Computed values

With PBE, we obtain for AuLiZn2 [Fm-3m] a DOS near EF (about ±0.4 eV) of 0.270 states/eV per atom. With PBE, we obtain for Pt3Ni2La [Cmmm, orthorhombic] a DOS near EF (about ±0.4 eV) of 0.950 states/eV per atom, a spin polarization near EF of -15.04 % and a maximum local spin moment of 0.332 Bohr magnetons. With RPBE+D3, we obtain for AlLiSi [P4/nmm, tetragonal] a DOS near EF (about ±0.4 eV) of 0.164 states/eV per atom. Experimentally, YTiO3 (Pnma) has an ordered moment of 0.753 μB (for Ti, 2 K, neutron powder diffraction). With PBE, we obtain for perovskite YTiO3 [Pnma] a DOS near EF (about ±0.4 eV) of 0.383 states/eV per atom, a spin polarization near EF of 78.06 % and a maximum local spin moment of 0.633 Bohr magnetons.